{"formula": "WIrO4", "sg": "P-421m", "xc": "PBE", "heat of formation [eV per atom]": -1.30}
{"formula": "titanium aluminide", "sg": "R-3m", "xc": "r2SCAN", "volume [A^3/atom]": 16.6}
{"formula": "La2GaAlO6", "sg": "C2/m", "xc": "PBE", "mh* (harmonic average over directions) [mₑ]": 1.531}
{"formula": "AuPrSn", "sg": "P63/mmc", "xc": "PBE", "heat of formation [eV per atom]": -0.81}
{"formula": "Y3ScIn4B4N12", "sg": "P3m1", "xc": "PBEsol", "bulk modulus B0 [GPa]": 86}
{"formula": "goethite (FeHO2)", "case": "+3% biaxial strain in the (010) plane", "xc": "PBEsol+U", "mh* (harmonic average over directions) [mₑ]": 1.425, "largest on-site spin moment [Bohr magnetons]": 4.166, "expt.": "unstrained FeHO2 (α (goethite), Pnma): ordered moment 4 μB (for Fe)"}
{"formula": "Na2O6Pt", "sg": "R-3", "case": "at 1.5 GPa", "xc": "PBE", "remark": "doubtful", "mh* (harmonic average over directions) [mₑ]": 2.384}
{"formula": "NbO9Sr3Ti2", "sg": "P4/mmm", "case": "-4.5% biaxial strain in the (001) plane", "xc": "PBE", "theoretical E_gap [eV]": 0.00}
{"formula": "ordered Sc0.8In0.2N", "sg": "R-3m", "case": "+1.6% biaxial strain in the (0001) plane, other dimensions held", "xc": "PBE", "remark": "doubtful", "E_strain [meV/atom]": 8.625}
{"formula": "indium(III) chloride", "case": "two-dimensional structure", "xc": "PBE0@PBE", "conduction band minimum below the vacuum level [eV]": 3.39}
{"formula": "ordered Hf0.25Zr0.75O2", "sg": "C222", "case": "+0.75% biaxial strain in the (001) plane", "xc": "PBE", "remark": "doubtful", "mh* (harmonic average over directions) [mₑ]": 1.238}
{"formula": "indium arsenide", "sg": "P63/mmc", "xc": "PBE+D3(BJ)", "remark": "without LO-TO splitting", "highest optical phonon frequency at Γ [cm-1]": 139, "expt.": "InAs (zincblende, F-43m): highest zone-centre phonon 217.4 cm⁻¹ (300 K, polarized micro-Raman)"}
{"formula": "orthorhombic tridymite (silica)", "sg": "C2221", "xc": "HSE06@PBE", "theoretical Eg (direct) [eV]": 7.356, "expt.": "SiO2 (P42/mnm): optical gap 8.75 eV (single crystal, 290 K, optical absorption threshold)"}
{"formula": "FH2La", "sg": "P4/mmm", "xc": "PBE", "mh* (harmonic average over directions) [mₑ]": 0.583, "Voigt–Reuss–Hill shear modulus [GPa]": 12.85, "Hill Young's modulus EH [GPa]": 34.59, "C11 [GPa]": 73.72, "C12 [GPa]": 5.45}
{"formula": "Ga2InLuO6", "sg": "P-3m1", "case": "on the lattice of ScInGa2O6", "xc": "PBEsol", "softest optical mode frequency at q = 0 (negative if unstable) [cm-1]": 78.00, "mean electronic dielectric constant ε∞": 4.266, "n_avg (long-wavelength limit, mean over directions)": 2.066, "birefringence n∥ − n⊥ relative to the optic axis": -0.007}
{"formula": "ordered Hf0.25Zr0.25Ti0.5GeSi", "sg": "C222", "case": "+1.5% uniaxial strain along [010], other dimensions held", "xc": "LDA", "theoretical E_gap [eV]": 0.00}